Simulation summary

trigonal Se1 Te1 (P3221), +1.6% (0001) biaxial strain
functional: LDA
average volume per atom: 27.3 A^3/atom

rhombohedral In1 Na1 O2 (R-3m), under uniaxial strain of -1% in the [11-20] direction
functional: GGA-PBEsol
electron effective mass: 0.27 m₀

trigonal Ga4 S3 Se1 (P3m1), +1.5% (0001) biaxial strain, out-of-plane dimension fixed
functional: PBEsol+D3
reciprocal of the direction-averaged inverse hole effective mass: 0.298 m₀
elastic strain energy: 3.744 meV atom⁻¹
mean biaxial stress (tension positive): 2.023 GPa

orthorhombic Cr1 O4 Ta1 (Cmcm)
functional: r²SCAN
largest local magnetic moment (spin contribution): 2.862 Bohr magnetons

trigonal Al2 N1 P1 (P3m1)
functional: HSE
calculated lowest direct band-gap energy E_dir: 0.192 eV

Pt6GeSi2 (P-6), +3% biaxial strain in the (0001) plane
functional: PET-OMat-S (machine-learned potential)
elastic strain energy: 16.82 meV atom⁻¹
mean biaxial stress (tension positive): 4.848 GPa

Na2Zn2SiSe (P4mm)
functional: LDA
remark: doubtful: the gap is so narrow that the bands may be inverted
reciprocal of the direction-averaged inverse hole effective mass: 0.211 m₀

AlB4N5 (Fmm2)
functional: PBE+D3(BJ)
average volume per atom: 10.0 A^3/atom

orthorhombic Hf1 Mo2 Ti1 W2 (Imm2), +2% (001) biaxial strain
functional: GGA-PBEsol
average volume per atom: 17.5 A^3/atom

orthorhombic Co1 Mo3 (Immm), at the lattice parameters of WMo3
functional: GGA-PBE
magnetization M: 0.43 Bohr magnetons per atom

Al6As2PSb3 (Cm)
functional: RPBE
calculated lowest direct band-gap energy E_dir: 0.554 eV

monoclinic ZrO2 (P21/c)
functional: r²SCAN
remark: doubtful: it includes the strain energy of another functional's geometry
formation energy from the elements: -3.75 eV per atom
expt.: formation enthalpy -258.1 kcal/mol (monoclinic)

Ti2SSe3 (P3m1)
functional: PBE+D3(BJ)
lattice parameter a: 3.448 Å
lattice parameter c: 11.60 Å
density ρ: 5.070 g/cm³
average nearest-neighbor distance: 2.496 Å

hexagonal Ga1 In1 S1 Se1 (P-6m2), +0.75% (0001) biaxial strain
functional: PET-OMAD-S+D3(BJ) (machine-learned potential)
average volume per atom: 23.9 A^3/atom

monoclinic Cu1 F6 Fe3 O2 (P21/c)
functional: r²SCAN
magnetization M: 0.00 Bohr magnetons per atom

tetragonal K2 Nb1 O6 Ta1 (P4mm), -2% (001) biaxial strain
functional: r²SCAN
remark: doubtful
electron effective mass: 0.44 m₀

monoclinic C1 Ge2 Pb3 (Cm)
functional: PET-MAD-S 1.6 (machine-learned potential)
remark: without LO-TO splitting
maximum zone-center phonon frequency (no LO-TO splitting): 458 1/cm

rhombohedral Co1 Pd1 (R-3m), -1.5% (10-10) biaxial strain
functional: GGA-PBEsol
strain component in the direction normal to (10-10): 1.353 %

PbSi3Ge4 (Amm2)
functional: LAK
average volume per atom: 24.7 A^3/atom

Cs2HfCl6 (Fm-3m)
functional: PET-OMat-S+D3(BJ) (machine-learned potential)
remark: without LO-TO splitting
maximum zone-center phonon frequency (no LO-TO splitting): 322 1/cm

trigonal Mg2 O3 Zn1 (P-3m1), -1.6% (0001) biaxial strain
functional: rigid-ion Morse (force field)
average volume per atom: 9.2 A^3/atom

trigonal Se (P3221), +2% (0001) biaxial strain
functional: PET-MAD-S 1.6+D3(BJ) (machine-learned potential)
remark: doubtful: it relaxed to a cell whose proportions differ from the given one's by over 8%
elastic strain energy: 1.053 meV atom⁻¹
mean biaxial stress (tension positive): 0.282 GPa

hexagonal Ir1 Pd3 (P-6m2)
functional: SevenNet-l3i5 (machine-learned potential)
average volume per atom: 15.2 A^3/atom

NaLiSe2 (P-6m2)
functional: LDA
formation energy from the elements: -0.84 eV per atom

trigonal C6 Si5 Sn1 (P3m1)
functional: GLLB-SC
reciprocal of the direction-averaged inverse hole effective mass: 0.676 m₀

orthorhombic Hf1 O2 (Pbca)
functional: r²SCAN
average volume per atom: 13.0 A^3/atom
expt.: volume 11.04 Å³/atom (diffraction)

tetragonal As2 Ga1 In2 N1 (I-4m2)
functional: PET-MAD-S 1.6+D3(BJ) (machine-learned potential)
lowest optical phonon frequency at Γ (imaginary shown as negative): 59.62 1/cm

G-phase Zr6Co7Al16, under uniaxial strain of -0.5% in the [001] direction
functional: PET-MAD-S 1.6 (machine-learned potential)
elastic strain energy: 0.154 meV atom⁻¹
uniaxial stress σ (positive in tension): -0.739 GPa

hexagonal I2 P1 Pb1 Y1 (P-6m2), pressure: 4 GPa
functional: PBE+D3(BJ)
lowest optical phonon frequency at Γ (imaginary shown as negative): -155.4 1/cm

orthorhombic Pb1 Se1 (Cmcm)
functional: rVV10
average volume per atom: 29.9 A^3/atom
expt.: Pb1 Se1 (Fm-3m): volume 28.67 Å³/atom (298 K, diffraction)

trigonal Fe2 Ge2 Mn1 Ni1 (P3m1)
functional: MACE-MPA-0 (machine-learned potential)
formation energy from the elements: -0.15 eV per atom

trigonal Ga1 In3 S1 Se3 (P3m1), pressure: 1 GPa
functional: rVV10
remark: doubtful: the gap is so narrow that the bands may be crossed or inverted
calculated lowest direct band-gap energy E_dir: 0.108 eV